DFT results

* quaternary Heusler VFeCoAl: DFT-r2SCAN bulk modulus B 181 GPa
* Li3MoO4 (space group Pmmn), (012) surface: DFT-r2SCAN surface formation energy 0.5 J/m2
* orthorhombic CeFe2H6 (space group Cmmm): DFT-r2SCAN D_calc 5.60 g/cm3, E_hull (compound itself excluded from the hull) 47 meV atom⁻¹, E_coh per atom 3.30 eV atom⁻¹, electronic density of states at the Fermi level N(EF) 0.18 per eV per atom
* A15 Ti3Ir, (221)-oriented surface: DFT-r2SCAN surface formation energy 2.2 J/m2
* NaSCN (space group Pnma): DFT-r2SCAN shear modulus G 8 GPa, elastic modulus 21 GPa
* monoclinic Sb3Te2S2 (space group C2/m): r2SCAN+rVV10 D_calc 5.49 g/cm3, E_hull (compound itself excluded from the hull) 120 meV atom⁻¹, E_coh per atom 2.86 eV atom⁻¹, electronic density of states at the Fermi level N(EF) 0.24 per eV per atom
* tetragonal Ti5S4 (space group I4/m): PBEsol+DMFT at 600 K with a fixed double counting, paramagnetic paramagnetic DMFT band gap 0.0 eV, m*/m_band (DMFT) 1.29, Sommerfeld coefficient γ per formula unit from DMFT 20.9 mJ/(mol K²), largest instantaneous local magnetic moment along one axis from DMFT 1.63 Bohr magnetons, largest screened local moment along one axis from paramagnetic DMFT 0.22 Bohr magnetons
* tetragonal AgMg2InTe4 (space group I-4): r2SCAN+rVV10 magnetic moment per atom 0.0 μB/atom
* rhombohedral MgHfO3 (space group R3c): QSGW with the vertex vertex-corrected QSGW band gap 8.15 eV, vertex-corrected QSGW direct band gap 8.15 eV
* triclinic NaBaP3O9 (space group P-1): r2SCAN+rVV10 V/N 14 Å³/atom [experiment: NaBaP3O9 (P212121): volume = 14.02 Å³/atom (diffraction)]
* monoclinic Cu2MgSiTeSe3 (space group Cm): DFT-r2SCAN E_f -0.6 eV atom⁻¹
* MgAgAs-type ErPdSb: r2SCAN+rVV10 E_f -1.3 eV atom⁻¹
* cubic ZnCr2O4 (space group Fd-3m): a learned potential, quasi-harmonic to first order, on a structure that the potential relaxed and DFT didn't αL (directional avg., 300 K, ML potential) 4.7 ppm/K, linear thermal expansivity α averaged over 300–1000 K with a machine-learned force field 6.3 ppm/K, MLIP-predicted mode-averaged Gruneisen parameter at T = 300 K 0.96, thermal pressure coefficient at 300 K from a machine-learning potential 2.79 MPa/K, lattice thermal expansion coefficient (1/a)(da/dT) at 300 K with an ML potential 4.7 ppm/K, linear thermal expansion coefficient along the b axis at 300 K from a machine-learned potential 4.7 ppm/K [experiment: linear thermal expansion coefficient = 8.72 10⁻⁶/K (spinel), linear thermal expansion coefficient = 7.67 10⁻⁶/K (normal spinel, 298 to 1240 K, high-temperature powder X-ray diffraction)]
* orthorhombic ordered Sr0.8Ca0.2Cl2 (space group Immm): DFT-HSE06 calculated bandgap energy 6.6 eV
* orthorhombic Pb5ZrTi4O15 (space group Cmm2), (130)-oriented surface: r2SCAN+rVV10 surface formation energy 1.2 J/m2
* orthorhombic Cs2PdAs2 (space group Cmcm): r2SCAN+rVV10 V/N 34 Å³/atom